DFT results

- Si2CSn in Cm: rev-vdW-DF2 atomic volume 17.8 Å³ per atom
- magnesium silicon phosphide in Pna21: DFT-PBEsol atomic volume 20.8 Å³ per atom; vs experimental value: MgSiP2 (I-42d): volume 20.65 Å³/atom (diffraction)
- AlCuNCl in P3m1: DFT-PBE atomic volume 14.2 Å³ per atom
- wurtzite BP in P63mc: DFT-PBE atomic volume 11.7 Å³ per atom; vs experimental value: BP (F-43m): volume 11.68 Å³/atom (diffraction)
- CuAuI2 in P3m1: PET-OMat-S+D3(BJ) (machine-learned potential) atomic volume 29.5 Å³ per atom
- EuAlGa3 in I4mm: PET-OMat-S (machine-learned potential) atomic volume 21.1 Å³ per atom
- wurtzite zinc telluride: PET-OMAD-S (machine-learned potential) atomic volume 28.0 Å³ per atom; vs experimental value: volume 27.59 Å³/atom (diffraction)
- α-titanium trichloride: r²SCAN+D3(BJ) (remark: doubtful: the run may have ended in a false, metastable or unconverged electronic or spin state) atomic volume 22.4 Å³ per atom; vs experimental value: volume 24.04 Å³/atom (diffraction)
- Al3Ni2 in R-3m: EAM (force field) atomic volume 12.9 Å³ per atom
- platinum disulfide in Pnnm: DFT-PBEsol atomic volume 17.5 Å³ per atom; vs experimental value: PtS2 (P-3m1): volume 18.26 Å³/atom (diffraction)
- wurtzite cadmium sulphide in P63mc: MACE-MPA-0 (machine-learned potential) atomic volume 26.3 Å³ per atom; vs experimental value: volume 25.12 Å³/atom (diffraction)
- Bi2OS2 in P4/nmm: PBE+D3(BJ) atomic volume 21.6 Å³ per atom
- Hf2ZrPb3O9 in Amm2: DFT-PBEsol atomic volume 14.3 Å³ per atom
- C14 Fe2Nb: MEAM (force field) atomic volume 13.6 Å³ per atom
- ordered Si0.5Ge0.25Sn0.25 in Cm: DFT-r2SCAN atomic volume 23.9 Å³ per atom
- ordered Hf0.5Ti0.5N in P4/mmm: PET-MAD-S 1.6 (machine-learned potential) atomic volume 10.7 Å³ per atom